Relaxed structures from a DFT study of InSb (F-43m) with Ga on 3.12% of the In sites (4.5×10²⁰ cm⁻³); periodic array of neutral dopants, at the undoped r2SCAN+rVV10 lattice

They can include metastable forms, forms that only their symmetry keeps from distorting, and reference structures, such as a clean host or a free molecule. Many lattices were held, and may come from another functional.

A doped cell (1 Ga, 31 In and 32 Sb atoms), relaxed in r2SCAN on the undoped crystal's lattice:
64
Lattice="13.0415 0 0 0 13.0415 0 0 0 13.0415" pbc="T T T"
Ga 0 0 0
In 6.524 -0.001 0.003
In 9.815 3.228 0.002
In -0.001 6.52 0.001
In 6.526 6.516 -0.001
Sb 1.555 1.552 1.547
Sb 11.49 11.487 1.549
Sb 8.155 1.627 1.633
Sb 4.879 4.875 1.622
Sb 11.414 4.889 1.632
Sb 1.632 8.148 1.63
Sb 8.168 8.164 1.621
Sb 4.892 11.408 1.629
In 0.004 3.23 3.232
In 0.001 9.806 3.232
In 3.234 13.04 3.231
In 9.812 13.037 3.236
In 6.518 3.258 3.259
In 3.261 6.514 3.26
In 9.781 6.522 3.259
In 6.526 9.779 3.258
Sb 4.878 1.622 4.875
Sb 11.414 1.629 4.89
Sb 1.626 4.873 4.878
Sb 8.149 4.89 4.889
Sb 4.891 8.149 4.888
Sb 11.418 8.163 4.875
Sb 1.629 11.412 4.888
Sb 8.166 11.414 4.877
In 0.001 -0.001 6.522
In 3.263 3.257 6.519
In 9.781 3.26 6.519
In -0.001 6.518 6.518
In 6.519 6.519 6.521
In 3.26 9.781 6.518
In 9.781 9.778 6.518
In 6.521 13.039 6.52
Sb 11.409 11.41 8.15
Sb 1.634 1.627 8.152
Sb 8.165 1.625 8.161
Sb 4.89 4.89 8.152
Sb 11.417 4.874 8.162
Sb 8.152 8.147 8.151
Sb 1.624 8.165 8.159
Sb 4.877 11.414 8.163
In 9.807 0.002 9.806
In 0.003 3.233 9.805
In 6.525 3.259 9.78
In 3.259 6.526 9.779
In 9.781 6.512 9.782
In -0.001 9.807 9.804
In 6.519 9.78 9.779
In 3.236 13.037 9.811
Sb 4.895 1.628 11.41
Sb 1.63 4.892 11.409
Sb 8.169 4.87 11.42
Sb 11.412 8.148 11.408
Sb 4.882 8.16 11.415
Sb 8.15 11.412 11.409
Sb 11.492 1.551 11.487
Sb 1.554 11.484 11.491
In 3.237 3.235 13.034
In 3.238 9.801 13.039
In 9.809 9.807 13.034
